DFT results

Q: What does PBEsol, at 300 K with vibrations give for takedaite (Ca3(BO3)2)?
A: The volume at 300 K with vibrations by PBEsol is 11.56 Å³ per atom.
As measured, it has a volume of 11.59 Å³/atom (diffraction).

Q: What does PBEsol, at 300 K with vibrations give for Ta3V3C (Fd-3m)?
A: The volume at 300 K with vibrations by PBEsol is 14.04 Å³ per atom.

Q: What does PBEsol, at 300 K with vibrations give for La3Si6N11 (P4bm)?
A: The volume at 300 K with vibrations by PBEsol is 12.62 Å³ per atom.
Measurements on it find a volume of 12.59 Å³/atom (293 K, diffraction).

Task: estimate the PBEsol, at 300 K with vibrations result for Zn5Be4Fe3Si6O24 (P1).
Answer: volume at 300 K with vibrations by PBEsol 11.20 Å³ per atom

Task: estimate the PBEsol, at 300 K with vibrations result for ordered Ba0.5Sr0.5F2 (P4/mmm).
Answer: volume at 300 K with vibrations by PBEsol 17.94 Å³ per atom

Q: What does PBEsol, at 300 K with vibrations give for orthorhombic perovskite CaMnO3?
A: The volume at 300 K with vibrations by PBEsol is 10.21 Å³ per atom.

Q: What does PBEsol, at 300 K with vibrations give for 9R-Si?
A: The volume at 300 K with vibrations by PBEsol is 20.13 Å³ per atom.
In the lab, Si (Fd-3m) shows a volume of 20.02 Å³/atom (diffraction).

Task: estimate the PBEsol, at 300 K with vibrations result for beta1-NiZn (P4/mmm).
Answer: volume at 300 K with vibrations by PBEsol 11.62 Å³ per atom
When NiZn (P4/mmm) is measured, the volume is 12.19 Å³/atom (diffraction).

Q: What does PBEsol, at 300 K with vibrations give for TiCoB (Cmcm)?
A: The volume at 300 K with vibrations by PBEsol is 10.38 Å³ per atom.